{"formula": "AgRbHCl3", "sg": "C2/m", "xc": "r2SCAN+rVV10", "energy of formation [eV/atom]": -1.14}
{"formula": "palmierite-type potassium strontium sulfate", "xc": "r2SCAN meta-GGA", "energy of formation [eV/atom]": -2.23}
{"formula": "Cu3Co2Hf3", "sg": "P-62m", "xc": "r2SCAN meta-GGA", "energy of formation [eV/atom]": -0.16}
{"formula": "SnNi6Sb", "sg": "P4/mmm", "xc": "r2SCAN meta-GGA", "energy of formation [eV/atom]": -0.12}
{"formula": "PaY3Rb3Se8", "sg": "R-3m", "xc": "r2SCAN+rVV10", "energy of formation [eV/atom]": -1.96}
{"formula": "Au5Cu4Pt4", "sg": "I4/m", "xc": "r2SCAN meta-GGA", "energy of formation [eV/atom]": -0.06}
{"formula": "GaCo3Mo2", "sg": "P6_3/mmc", "xc": "r2SCAN meta-GGA", "energy of formation [eV/atom]": -0.03}
{"formula": "MnNa3H8", "sg": "I-42m", "xc": "r2SCAN meta-GGA", "energy of formation [eV/atom]": -0.18}
{"formula": "BTO (BaTiO3)", "sg": "P-3m1", "xc": "r2SCAN meta-GGA", "energy of formation [eV/atom]": -3.37, "experimental value": "BaTiO3 (P4mm): formation enthalpy = -1660 kJ/mol (298 K, Barin's thermochemical tables)"}
{"formula": "NpHgPb2O8", "sg": "Cmmm", "xc": "r2SCAN meta-GGA", "energy of formation [eV/atom]": -1.49}
{"formula": "filled skutterudite Fe4SrSb12", "xc": "r2SCAN meta-GGA", "energy of formation [eV/atom]": -0.10}
{"formula": "Ce3O3S2", "sg": "Pnma", "xc": "r2SCAN meta-GGA", "energy of formation [eV/atom]": -3.27}
{"formula": "AlMo5Nb6", "sg": "Immm", "xc": "r2SCAN meta-GGA", "energy of formation [eV/atom]": -0.16}
{"formula": "OsHfGe", "sg": "P-62m", "xc": "r2SCAN meta-GGA", "energy of formation [eV/atom]": -0.64}
{"formula": "CuLi3H4", "sg": "Pmn2_1", "xc": "r2SCAN meta-GGA", "energy of formation [eV/atom]": -0.35}
{"formula": "Ag3SnBr2F6", "sg": "C2/m", "xc": "r2SCAN meta-GGA", "energy of formation [eV/atom]": -1.63}